Computed values

Task: estimate the r2SCAN meta-GGA result for monoclinic La₂Fe₂CSi₂ in C2/m, monoclinic.
Answer: crystal density 6.112 g/cm³, average distance from each atom to its closest neighbor 2.192 Å, lattice parameter along the a axis 10.93 Å, cell length b 3.998 Å, lattice parameter c 7.110 Å and conventional unit cell angle β 126.8 deg

Task: estimate the r2SCAN meta-GGA result for tetragonal BaSrAg₂Sn₁₂ in I4/mmm, tetragonal.
Answer: crystal density 6.418 g/cm³, average distance from each atom to its closest neighbor 3.091 Å, lattice parameter along the a axis 6.860 Å, lattice parameter c 20.51 Å, mean Ba–neighbor distance (16 nearest neighbors) 3.978 Å and mean Sr–neighbor distance (16 nearest neighbors) 3.973 Å

Q: What does r2SCAN meta-GGA give for tetragonal AgAuLiPO₄ in I4̄, tetragonal?
A: The crystal density is 6.860 g/cm³, the average distance from each atom to its closest neighbor is 1.808 Å, the lattice parameter along the a axis is 4.916 Å, the lattice parameter c is 8.149 Å, the mean Ag–neighbor distance (4 nearest neighbors) is 2.435 Å and the mean Au–neighbor distance (4 nearest neighbors) is 2.384 Å.

Q: What does r2SCAN meta-GGA give for orthorhombic Ca₂Pd₂Al₄SiGe in Amm2, orthorhombic?
A: The crystal density is 4.448 g/cm³, the average distance from each atom to its closest neighbor is 2.622 Å, the lattice parameter along the a axis is 5.743 Å, the cell length b is 5.736 Å, the lattice parameter c is 11.37 Å and the mean Ge–neighbor distance (5 nearest neighbors) is 2.630 Å.

Q: What does r²SCAN+rVV10 give for Co3RhTe4Br4 in R3m?
A: The crystal density is 6.429 g/cm³, the average distance from each atom to its closest neighbor is 2.516 Å, the lattice parameter along the a axis is 7.265 Å, the lattice parameter c is 18.81 Å, the mean Co–neighbor distance (6 nearest neighbors) is 2.516 Å and the mean Rh–neighbor distance (6 nearest neighbors) is 2.588 Å.

Task: estimate the r²SCAN+D3(BJ) result for orthorhombic Zr₄Ni₃PdBi₄ in Fmm2, orthorhombic.
Answer: crystal density 9.130 g/cm³, average distance from each atom to its closest neighbor 2.631 Å, lattice parameter along the a axis 6.518 Å, cell length b 8.243 Å, lattice parameter c 20.08 Å and mean Ni–neighbor distance (9 nearest neighbors) 2.672 Å

Task: estimate the r2SCAN meta-GGA result for monoclinic Rb₂SrZn₂Se₂S₂ in Cm, monoclinic.
Answer: crystal density 4.006 g/cm³, average distance from each atom to its closest neighbor 2.677 Å, lattice parameter along the a axis 16.07 Å, cell length b 4.153 Å, lattice parameter c 8.138 Å and conventional unit cell angle β 111.0 deg

Task: estimate the DFT (PBEsol) result for Sn4Ge6S2Te5Se3 in Pm.
Answer: crystal density 6.027 g/cm³, average distance from each atom to its closest neighbor 2.759 Å, lattice parameter along the a axis 7.130 Å, cell length b 4.120 Å, lattice parameter c 17.51 Å and conventional unit cell angle β 97.78 deg

Task: estimate the r2SCAN meta-GGA result for monoclinic HfZr₅P₂As₂ in Cm, monoclinic.
Answer: crystal density 6.986 g/cm³, average distance from each atom to its closest neighbor 2.597 Å, lattice parameter along the a axis 12.23 Å, cell length b 3.613 Å, lattice parameter c 9.105 Å and conventional unit cell angle β 90.37 deg

Task: estimate the r2SCAN meta-GGA result for orthorhombic YScCu₂O₂TeSe in Imm2, orthorhombic.
Answer: crystal density 6.184 g/cm³, average distance from each atom to its closest neighbor 2.346 Å, lattice parameter along the a axis 5.419 Å, cell length b 5.453 Å, lattice parameter c 18.16 Å and mean Se–neighbor distance (4 nearest neighbors) 2.530 Å

Q: What does r²SCAN+D3(BJ) give for monoclinic Cu₂ZrSe₃ in P2₁/m, monoclinic?
A: The crystal density is 5.879 g/cm³, the average distance from each atom to its closest neighbor is 2.466 Å, the lattice parameter along the a axis is 6.941 Å, the cell length b is 3.772 Å, the lattice parameter c is 9.987 Å and the conventional unit cell angle β is 100.4 deg.

Task: estimate the r2SCAN meta-GGA result for WS2O in P4/mmm.
Answer: crystal density 5.267 g/cm³, average distance from each atom to its closest neighbor 2.118 Å, mean O–neighbor distance (2 nearest neighbors) 1.892 Å and mean S–neighbor distance (2 nearest neighbors) 2.345 Å

Task: estimate the r2SCAN meta-GGA result for VZn2CdGa3 in C2/m.
Answer: crystal density 7.184 g/cm³, average distance from each atom to its closest neighbor 2.643 Å, lattice parameter along the a axis 9.414 Å, cell length b 5.268 Å, lattice parameter c 5.661 Å and conventional unit cell angle β 124.0 deg

Task: estimate the r2SCAN meta-GGA result for Si3Te4 in C2/m.
Answer: crystal density 5.362 g/cm³, average distance from each atom to its closest neighbor 2.776 Å, lattice parameter along the a axis 15.27 Å, cell length b 3.905 Å, lattice parameter c 6.926 Å and conventional unit cell angle β 116.9 deg

Task: estimate the HSE06 hybrid DFT result for FeAsSe in P21/c.
Answer: crystal density 7.552 g/cm³, average distance from each atom to its closest neighbor 2.321 Å, lattice parameter along the a axis 5.842 Å, cell length b 5.840 Å, lattice parameter c 5.885 Å and conventional unit cell angle β 113.2 deg
Experiment gives FeAsSe (P21/c) a density of 7.24 g/cm³ (arsenopyrite type, 298 K, X-ray density) and a = 5.959, b = 5.875, c = 5.998 Å (synchrotron powder X-ray diffraction, on the paper's own axes).

Task: estimate the r2SCAN meta-GGA result for CsKAs2F8 in C2.
Answer: crystal density 3.496 g/cm³, average distance from each atom to its closest neighbor 2.010 Å, lattice parameter along the a axis 12.31 Å, cell length b 4.574 Å, lattice parameter c 8.221 Å and conventional unit cell angle β 103.5 deg

Task: estimate the HSE06 hybrid DFT result for Ru2SbAsS2 in P21.
Answer: crystal density 7.500 g/cm³, average distance from each atom to its closest neighbor 2.356 Å, lattice parameter along the a axis 6.041 Å, cell length b 6.032 Å, lattice parameter c 6.091 Å and conventional unit cell angle β 112.5 deg

Q: What does DFT (PBEsol) give for MnAg4Pt4 in Cm?
A: The crystal density is 15.11 g/cm³, the average distance from each atom to its closest neighbor is 2.734 Å, the lattice parameter along the a axis is 11.84 Å, the cell length b is 3.965 Å, the lattice parameter c is 8.352 Å and the conventional unit cell angle β is 134.8 deg.

Task: estimate the r2SCAN meta-GGA result for orthorhombic Y₆Bi₂SbO₆ in Fmmm, orthorhombic.
Answer: crystal density 6.474 g/cm³, average distance from each atom to its closest neighbor 2.481 Å, lattice parameter along the a axis 5.460 Å, cell length b 13.42 Å, lattice parameter c 16.37 Å and mean Bi–neighbor distance (20 nearest neighbors) 3.733 Å

Q: What does r2SCAN meta-GGA give for orthorhombic BaMgAuSiGe in C222₁, orthorhombic?
A: The crystal density is 6.750 g/cm³, the average distance from each atom to its closest neighbor is 2.745 Å, the lattice parameter along the a axis is 6.419 Å, the cell length b is 11.00 Å, the lattice parameter c is 6.399 Å and the mean Si–neighbor distance (5 nearest neighbors) is 2.622 Å.

Task: estimate the r2SCAN meta-GGA result for orthorhombic MgZnLa₂Sn₂ in Immm, orthorhombic.
Answer: crystal density 6.053 g/cm³, average distance from each atom to its closest neighbor 3.123 Å, mean Mg–neighbor distance (12 nearest neighbors) 3.241 Å and mean Zn–neighbor distance (12 nearest neighbors) 3.240 Å

Task: estimate the r2SCAN meta-GGA result for rhombohedral LuY₂FeCo₈ in R3m, rhombohedral.
Answer: crystal density 8.370 g/cm³, average distance from each atom to its closest neighbor 2.523 Å, lattice parameter along the a axis 5.056 Å, lattice parameter c 23.66 Å, mean Fe–neighbor distance (6 nearest neighbors) 2.415 Å and mean Co–neighbor distance (6 nearest neighbors) 2.467 Å

Task: estimate the r2SCAN meta-GGA result for hexagonal Cd₃Y₃Au₂Ag in P6̄2m, hexagonal.
Answer: crystal density 9.016 g/cm³, average distance from each atom to its closest neighbor 2.905 Å, lattice parameter along the a axis 7.717 Å, lattice parameter c 3.949 Å and mean Cd–neighbor distance (12 nearest neighbors) 3.196 Å

Q: What does r2SCAN meta-GGA give for orthorhombic MgCdPt₄Ga₂ in Cmmm, orthorhombic?
A: The crystal density is 14.21 g/cm³, the average distance from each atom to its closest neighbor is 2.747 Å, the lattice parameter along the a axis is 5.768 Å, the cell length b is 7.391 Å, the lattice parameter c is 5.793 Å and the mean Mg–neighbor distance (12 nearest neighbors) is 2.790 Å.

Task: estimate the HSE06 hybrid DFT result for orthorhombic LiBa₂Sr₂Bi₃O₁₂ in Fmmm, orthorhombic.
Answer: crystal density 7.134 g/cm³, average distance from each atom to its closest neighbor 2.229 Å, lattice parameter along the a axis 8.399 Å, cell length b 11.83 Å, lattice parameter c 11.95 Å and mean Ba–neighbor distance (12 nearest neighbors) 2.990 Å

Task: estimate the r2SCAN meta-GGA result for tetragonal Cu₅Zn₄In in P4/mmm, tetragonal.
Answer: crystal density 8.688 g/cm³, average distance from each atom to its closest neighbor 2.557 Å and mean In–neighbor distance (14 nearest neighbors) 2.908 Å

Q: What does r2SCAN meta-GGA give for triclinic Mg₃ZnGe₂Si₂O₁₂ in P1, triclinic?
A: The crystal density is 4.182 g/cm³, the average distance from each atom to its closest neighbor is 1.747 Å, the lattice parameter along the a axis is 5.077 Å, the cell length b is 6.517 Å, the lattice parameter c is 6.538 Å and the mean Mg–neighbor distance (6 nearest neighbors) is 2.110 Å.

Task: estimate the r2SCAN meta-GGA result for orthorhombic La₂GaAlSi₄ in Amm2, orthorhombic.
Answer: crystal density 4.946 g/cm³, average distance from each atom to its closest neighbor 2.718 Å, mean Al–neighbor distance (6 nearest neighbors) 2.648 Å and mean Si–neighbor distance (6 nearest neighbors) 2.656 Å

Q: What does r2SCAN meta-GGA give for triclinic InGaAl₂B₂Sb₆ in P1, triclinic?
A: The crystal density is 5.244 g/cm³, the average distance from each atom to its closest neighbor is 2.457 Å, the lattice parameter along the a axis is 7.234 Å, the cell length b is 7.245 Å, the lattice parameter c is 7.305 Å and the mean Ga–neighbor distance (4 nearest neighbors) is 2.614 Å.

Q: What does DFT (PBEsol) give for Mg2HgZnSe4 in I-4?
A: The crystal density is 5.072 g/cm³, the average distance from each atom to its closest neighbor is 2.505 Å, the lattice parameter along the a axis is 5.900 Å, the lattice parameter c is 11.86 Å, the mean Hg–neighbor distance (4 nearest neighbors) is 2.657 Å and the mean Mg–neighbor distance (4 nearest neighbors) is 2.569 Å.

Task: estimate the r2SCAN meta-GGA result for monoclinic Ti₄Sb₄Te₃Se in C2, monoclinic.
Answer: crystal density 6.904 g/cm³, average distance from each atom to its closest neighbor 2.764 Å, lattice parameter along the a axis 6.794 Å, cell length b 12.93 Å, lattice parameter c 6.797 Å and conventional unit cell angle β 113.3 deg

Task: estimate the HSE06 hybrid DFT result for monoclinic Cs₂Rb₂Ag₂PAs in Pm, monoclinic.
Answer: crystal density 4.523 g/cm³, average distance from each atom to its closest neighbor 3.047 Å, lattice parameter along the a axis 6.625 Å, cell length b 6.360 Å, lattice parameter c 6.894 Å and conventional unit cell angle β 106.5 deg